Pt3Ge (C2/m) by GGA-PBEsol -> volume 15.1 Å³ per atom
Pt2GeSi (Pmn2_1) by LDA -> volume 15.2 Å³ per atom
AlB2N3 (Cc) by CHGNet 0.3.0 (machine-learned potential) -> volume 9.2 Å³ per atom
Al (I4/mmm) by AM05 -> volume 15.9 Å³ per atom; vs experiment: Al (Fm-3m): volume = 16.41 Å³/atom (diffraction)
MnS2 (Fd-3m) by SevenNet-0 (machine-learned potential) -> volume 18.9 Å³ per atom; vs experiment: MnS2 (Pa-3): volume = 18.76 Å³/atom (diffraction)
InSbSeTe2 (R3m) by PET-MAD-S 1.6+D3(BJ) (machine-learned potential) -> volume 29.7 Å³ per atom
GaAlN2 (Pmn21) by PET-OMat-S (machine-learned potential) -> volume 11.2 Å³ per atom
Ge2Sb2Te5 (Cm) by GGA-PBEsol -> volume 29.9 Å³ per atom
HfTa2NbC4 (P-1) by SevenNet-l3i5 (machine-learned potential) -> volume 11.6 Å³ per atom
Al2AsSb (Cm) by r²SCAN -> volume 26.1 Å³ per atom
GaAlP2 (R3m) by PET-MAD-S 1.6 (machine-learned potential) -> volume 20.4 Å³ per atom
Al4P3Sb (R3m) by GGA-PBEsol -> volume 22.5 Å³ per atom